Within PBE+D3, wurtzite InN (space group P63mc, #186) (biaxially strained by +3% in the (10-10) plane, cell otherwise fixed) is found to have a strain energy per atom of 23.04 meV/atom and a mean biaxial stress (tension positive) of 7.676 GPa. orthorhombic NiGe2 (space group Cmce, #64) (-2% isotropic strain within the (001) plane) was studied in vdW-DF-cx, where its density of states within about 0.4 eV of the Fermi energy equals 0.362 states/eV per atom and its mean biaxial stress (tension positive) equals -4.760 GPa. SrZn2Ge2 (space group I4/mmm) (at 0.5 GPa) was studied in MACE-MPA-0 (machine-learned potential), where its mean atomic volume equals 20.7 Å^3/atom. rhombohedral Cd3BeS3Se (space group R3m, #160) was studied in PBEsol, where its theoretical smallest direct gap equals 1.456 eV. Within r²SCAN, monoclinic CaVAsO6 (space group Cm, #8) (-0.5% isotropic strain within the (001) plane) is found to have a cell length a of 10.30 angstrom, a b-axis length of 3.691 angstrom, a cell length c of 6.919 angstrom, a mass density of 3.404 g/cm3, a ⟨dNN⟩ of 1.765 angstrom and a shortest center-to-vertex distance in the O coordination polyhedron of 1.624 angstrom. Within r²SCAN, Re3N (space group P-6m2) (remark: doubtful: the k-mesh, or the interpolation on it, may be too coarse) is found to have a density of states within about 0.2 eV of the Fermi energy of 0.424 states/eV per atom and an average Fermi velocity of 6.237 10⁵ m/s. Within PBE, orthorhombic SnPbGe2 (space group Pmm2, #25) is found to have a mean atomic volume of 31.5 Å^3/atom. Within PBEsol, tetragonal Sr2NbPbO6 (space group P4/mmm, #123) (at p = 12 GPa) is found to have a cell length a of 5.830 angstrom, a cell length c of 4.065 angstrom, a mass density of 6.867 g/cm3, a ⟨dNN⟩ of 2.145 angstrom and a Pb-site bond length averaged over the 6 nearest neighbours of 2.152 angstrom. When unstrained Ti3Ir (Pm-3n) is measured, the volume is 15.71 Å³/atom (diffraction). Within LAK, A15 Ti3Ir (space group Pm-3n, #223) (-3% isotropic strain within the (111) plane) is found to have a mean atomic volume of 15.8 Å^3/atom. Within revPBE, tetragonal ordered Hf0.25Zr0.75O2 (space group P-4m2, #115) is found to have a theoretical VBM–CBM gap of 4.18 eV. Within PBE0@PBE, monoclinic Mg2ZnO3 (space group C2/m, #12) (-1% isotropic strain within the (001) plane) is found to have a theoretical smallest direct gap of 5.766 eV. Within PBE, rhombohedral Ba2BiTaO6 (space group R-3, #148) (+1.6% isotropic strain within the (10-10) plane) (remark: doubtful: the cells may differ in a second way, such as a distortion that only some of them made, so their differences needn't come from the stated change) is found to have a strain energy per atom of 2.412 meV/atom and a mean biaxial stress (tension positive) of 2.197 GPa. Experimentally, GaAlO3 (alloy, R-3c) has a band gap of 6.45 eV (film, XPS energy-loss onset). monoclinic GaAlO3 (space group Cm, #8) (+1.6% uniaxial deformation along [001]) was studied in HSEsol, where its theoretical VBM–CBM gap equals 4.86 eV. TiGeC2 (space group P63mc) was studied in LDA, where its directionally averaged hole effective mass (harmonic mean) equals 1.476 m0. Within SevenNet-0 (machine-learned potential), tetragonal LaLuAl2O6 (space group I-42m, #121) is found to have a mean atomic volume of 10.6 Å^3/atom. trigonal ordered InP0.5As0.5 (space group P3m1, #156) (+2% isotropic strain within the (0001) plane) was studied in PET-OMat-S+D3(BJ) (machine-learned potential), where its lowest Γ-point phonon frequency excluding acoustic modes (imaginary reported as negative) equals 29.78 cm^-1. Within LDA, MgGeN2 (space group R3m) is found to have a directionally averaged hole effective mass (harmonic mean) of 0.448 m0, a modulus of rigidity (Hill average) of 77.40 GPa, a Hill-averaged Young's modulus of 196.8 GPa, a single-crystal elastic constant C11 of 275.5 GPa, a single-crystal elastic constant C12 of 92.92 GPa and a single-crystal elastic constant C13 of 58.24 GPa. Within PET-OMat-S (machine-learned potential), orthorhombic GdCoNi4 (space group Cmmm, #65) (+0.5% uniaxial deformation along [100]) is found to have a mean atomic volume of 13.7 Å^3/atom. Within MACE-MPA-0+D3(BJ) (machine-learned potential), 1T-SnSe2 (space group P-3m1) (+1.5% uniaxial strain along [11-20]) is found to have a strain energy per atom of 1.346 meV/atom and a stress along the uniaxial loading direction (positive for tension) of 1.102 GPa. rhombohedral Zn2HfSnO6 (space group R3, #146) (+1.2% isotropic strain within the (11-20) plane) was studied in PBEsol, where its strain energy per atom equals 2.714 meV/atom and its mean biaxial stress (tension positive) equals 3.322 GPa. orthorhombic Pb4Zr2Sb2O13 (space group Imm2, #44) (-2.4% uniaxial deformation along [100]) was studied in r²SCAN, where its cell length a equals 7.363 angstrom, its b-axis length equals 7.611 angstrom, its cell length c equals 10.80 angstrom, its mass density equals 8.025 g/cm3, its ⟨dNN⟩ equals 2.076 angstrom and its shortest center-to-vertex distance in the O coordination polyhedron equals 1.971 angstrom. monoclinic ordered GeS0.5Se1.5 (space group C2, #5) (+2.4% isotropic strain within the (001) plane) was studied in PBEsol (remark: doubtful), where its directionally averaged hole effective mass (harmonic mean) equals 0.482 m0. Within PBE, rhombohedral Fe3CdSn (space group R3m, #160) (+1.5% isotropic strain within the (0001) plane) is found to have a strain component in the direction normal to (0001) of -0.716 %. Within PBE, monoclinic ordered NiSi0.75Ge0.25 (space group Pm, #6) (biaxially strained by -3.6% in the (010) plane, cell otherwise fixed) is found to have a density of states within about 0.2 eV of the Fermi energy of 0.252 states/eV per atom and a mean biaxial stress (tension positive) of -13.66 GPa. monoclinic ordered Hf0.5Zr0.5Se2 (space group Pc, #7) (+2% isotropic strain within the (010) plane) was studied in PET-OMat-S (machine-learned potential), where its mean atomic volume equals 24.0 Å^3/atom. WMo (space group Cmmm) (+2% biaxial strain in the (001) plane) was studied in LDA, where its strain energy per atom equals 17.62 meV/atom and its mean biaxial stress (tension positive) equals 9.282 GPa. trigonal Hg6SeTe5 (space group P3m1, #156) (+2.4% shear, axes [1-100] and [0001]) was studied in PBEsol, where its theoretical VBM–CBM gap equals 0.00 eV. Within r2SCAN+D4, monoclinic Cu4SiCS6 (space group C2, #5) is found to have a theoretical smallest direct gap of 0.913 eV. Within PET-OMat-S (machine-learned potential), orthorhombic ZnPbPSb (space group Pmm2, #25) is found to have a mean atomic volume of 29.2 Å^3/atom. rock-salt TiN (space group Fm-3m, #225) was studied in PBE, where its density of states within about 0.2 eV of the Fermi energy equals 0.427 states/eV per atom and its average Fermi velocity equals 6.990 10⁵ m/s. Within rev-vdW-DF2, NbW2ReS8 (space group Pmm2) (-1.6% biaxial strain in the (010) plane) is found to have a mean atomic volume of 17.4 Å^3/atom. TaGeSi (space group I4mm) was studied in PBE, where its density of states within about 0.2 eV of the Fermi energy equals 0.283 states/eV per atom.